Computed values

CrSiTe$_{3}$ (chromium silicon telluride), two-dimensional crystal; LAK; largest single-site spin moment (m$_{max}$): 3.319 μ_B
cubic perovskite KNiF3 (space group Pm-3m); mBJ; largest single-site spin moment (m$_{max}$): 1.852 μ_B [measured: ordered moment = 2.2 μB (perovskite, for Ni)]
BiTeI (space group P3m1), neutral I-on-Te antisite, 27-atom cell; HSE06 hybrid DFT; largest single-site spin moment (m$_{max}$): 0.043 μ_B
Li2CuO2 (space group Immm); DFT (PBE); largest single-site spin moment (m$_{max}$): 0.549 μ_B [measured: ordered moment = 0.963 μB (orthorhombic Immm, single crystal, for Cu, 2 K, single-crystal neutron diffraction)]
BiFe2AlO6 (space group R3); r2SCAN+rVV10; largest single-site spin moment (m$_{max}$): 3.760 μ_B
EuO (europium monoxide) (space group Fm$\bar{3}$m), (001) facet, 5.1 Å slab; HSEsol; largest single-site spin moment (m$_{max}$): 6.712 μ_B
MnI$_{2}$ (manganese(II) iodide) (space group P$\bar{3}$m1); DFT-LDA (remark: not the ground state); largest single-site spin moment (m$_{max}$): 4.215 μ_B [measured: ordered moment = 4.6 μB (trigonal, for Mn, 1.3 K)]
ordered In$_{0.5}$Ga$_{0.5}$Se, Pb-on-In substitution (PbIn) in a sheet, 1 of 9 replaced; r2SCAN meta-GGA; largest single-site spin moment (m$_{max}$): 0.169 μ_B